Calculated properties

## NpO₂F₂ [R3̄m], +2% uniaxial deformation along [112̄0]
rVV10 results
net moment: 0.20 μB per atom

## Fe2Si [P-3m1], +1.6% uniaxial strain along [0001]
LDA+SOC results
net moment: 0.64 μB per atom

## Mn₂FePtNi₂ [P4mm]
WC results
net moment: 1.93 μB per atom

## Ba₂NiN₂ [I4/mmm]
PBEsol+SOC results
net moment: 0.39 μB per atom

## ordered Hf₀.₅Ti₀.₅Au [C2/m], +3.6% uniaxial deformation along [100]
HSE results
net moment: 0.41 μB per atom

## TiNiCo₂ [P4/mmm], pressurized to 2.5 GPa
GGA-PBEsol results
net moment: 0.40 μB per atom

## VGeO₄ [Pmmm]
r²SCAN results
net moment: 0.17 μB per atom

## ReMo3S7Se [P3m1]
r²SCAN results
net moment: 0.06 μB per atom

## Co3RuAg6Cu6 [Pm]
r²SCAN results
net moment: 0.42 μB per atom

## MoAu₄ [C2/m], (010) biaxial strain, ε = +2%
WC results
net moment: 0.00 μB per atom

## VO [P-62m]
GGA-PBEsol results
net moment: 0.30 μB per atom

## MnB [Cmcm], -1.6% biaxial strain in the (010) plane
GGA-PBEsol results
net moment: 0.78 μB per atom
experimental value: unstrained MnB (Cmcm): saturation moment per atom = 0.77 μB (10 K, vibrating-sample magnetometry)

## RuFe₂ZnC [P4/mmm]
PBEsol+SOC results
net moment: 0.77 μB per atom

## CoPd₃ [Cmmm]
HSE results
net moment: 0.80 μB per atom
experimental value: CoPd3 (phase not stated): saturation moment per atom = 0.85 μB (extrapolated to 0 K and infinite field, magnetic induction)

## CrAu5 [Cmmm]
r²SCAN results
net moment: 0.74 μB per atom

## FeIr2Co [Pmmn]
GGA-PBEsol results
remark: doubtful
net moment: 0.60 μB per atom

## Ti3Se4 [C2/m]
r²SCAN results
remark: doubtful
net moment: 0.06 μB per atom

## Sc₅Co₄Pb [P4/mmm]
vdW-DF-cx results
net moment: 0.04 μB per atom

## RuGe [P6/mmm], in the FeGe lattice
BEEF-vdW results
net moment: 0.18 μB per atom

## Mg₂FeTaN₄ [P2/m]
HSE results
remark: not the ground state
net moment: 0.00 μB per atom

## MnBiO₄ [I4₁/amd], ↑↑↓↓ spin order
TASK results
net moment: 0.00 μB per atom

## FeCo₂Ir₂ZnGa₂ [P4mm]
GGA-PBEsol results
net moment: 0.58 μB per atom

## CeRu₂As₂ [I4/mmm]
r2SCAN-L results
net moment: 0.16 μB per atom
experimental value: saturation moment per atom = 0.234 μB (powder, in a saturating field, along c, 2 K, high-field magnetisation along the easy axis)

## DyLi₂Pb [Fm3̄m]
PBEsol+U results
net moment: 1.02 μB per atom

## NpNi₂Pb₂ [I4/mmm]
LDA results
net moment: 0.00 μB per atom

## MnCo2Zn3 [Cmmm]
r²SCAN results
net moment: 1.04 μB per atom

## IrCr₂SbO₈ [Cmmm], uniaxial ε_[001] = +1.5%, ε⊥ = 0
HSE results
remark: doubtful
net moment: 0.33 μB per atom

## Co₃Au₃In₂ [Pm]
HSE results
net moment: 0.00 μB per atom

## FePtCo₁₄ [Amm2]
r²SCAN results
net moment: 1.78 μB per atom

## La2MnZnAs2S2 [P-4m2], -0.5% biaxial strain in the (100) plane
r²SCAN results
net moment: 0.00 μB per atom

## TiNiSi-type MnCoGe, sheared by +2.25% between the [100] and [001] axes
GGA-PBEsol results
net moment: 1.21 μB per atom
experimental value: unstrained MnCoGe (Pnma): net moment = 1.38 μB/atom

## Mo₃S₄Se₂, two-dimensional structure
GGA-PBEsol results
net moment: 0.11 μB per atom